| Formula | Symmetry | Case | Functional | Volume per atom [Å³ per atom] | expt. |
|---|---|---|---|---|---|
| Rb3OI | P63/mmc | - | r²SCAN+rVV10 | 34.2 | - |
| monoclinic NdTm₃S₆ | No. 11 | - | DFT (r2SCAN) | 21.4 | - |
| cubic Sc₂GeTe₄ | No. 227 | - | r²SCAN+rVV10 | 31.9 | - |
| tetragonal LaInO | No. 129 | - | DFT (r2SCAN) | 23.9 | - |
| Cu3Mo2O9 | Pnma | - | DFT (r2SCAN) | 13.8 | volume 13.74 Å³/atom (diffraction) |
| orthorhombic TiVC | No. 62 | - | DFT (r2SCAN) | 12.0 | - |
| Pb2HfTiO6 | I4mm | - | r²SCAN+U | 13.4 | - |
| Ba2LuNbO6 | Fm-3m | - | DFT (r2SCAN) | 14.7 | - |
| half-Heusler NbRuSb | - | - | DFT (r2SCAN) | 19.5 | - |
| trigonal Th₂AsON | No. 156 | - | DFT (r2SCAN) | 19.9 | - |
| HfPd7P2 | I4/mmm | - | DFT (r2SCAN) | 15.5 | - |
| tetragonal Sc₂₂Ge₂₀C | No. 107 | no spin | DFT (r2SCAN) | 18.9 | - |
| orthorhombic Cr₃Pd₁₃ | No. 38 | - | DFT (r2SCAN) | 14.8 | - |
| Ba8AgTa7O16N8 | P4mm | - | DFT (r2SCAN) | 14.3 | - |
| TiO2-II | Pbcn | - | hybrid DFT (HSE06) | 10.1 | TiO2 (P42/mnm): volume 10.39 Å³/atom (diffraction) |
| Cd5TeSe4 | I-4m2 | - | r²SCAN+rVV10 | 29.6 | - |
| alpha-zinc phosphate | - | - | DFT (r2SCAN) | 12.9 | volume 12.80 Å³/atom (diffraction) |
| monoclinic LaAs₅ | No. 11 | - | DFT (r2SCAN) | 24.4 | - |
| defect chalcopyrite zinc gallium telluride | - | - | DFT (r2SCAN) | 30.8 | - |
| tetragonal CrZrSbO₆ | No. 102 | - | r²SCAN+U | 11.5 | - |
| hexagonal LaRh₃PtB | No. 191 | - | DFT (r2SCAN) | 15.9 | - |
| SbAsTe3 | Cmc21 | - | rev-vdW-DF2 | 31.3 | - |
| orthorhombic AuSi | No. 63 | - | DFT (r2SCAN) | 22.0 | - |
| orthorhombic Ho₃AlC₃ | No. 51 | - | r²SCAN+rVV10 | 17.3 | - |
| orthorhombic HfTiIr | No. 74 | - | DFT (r2SCAN) | 17.2 | - |
| Ba2MgMoO6 | Fm-3m | - | DFT (r2SCAN) | 13.3 | - |
| TbFe2B2 | I4/mmm | - | DFT (r2SCAN) | 12.0 | - |
| SrCa15Cu16O32 | I4/mmm | - | r²SCAN+U | 11.8 | - |
| triclinic ordered SrLa₄Ge₀.₅Si₂.₅O₁₃ | No. 1 | - | DFT (r2SCAN) | 14.2 | - |
| rhombohedral cadmium indium telluride (CdIn₂Te₄) | No. 166 | - | r²SCAN+rVV10 | 29.9 | CdIn2Te4 (I-4): volume 34.10 Å³/atom (diffraction) |
| orthorhombic Ti₂PtAl₃ | No. 65 | - | DFT (r2SCAN) | 15.4 | - |
| Au3HfTe4 | P-43m | - | r²SCAN+rVV10 | 29.2 | - |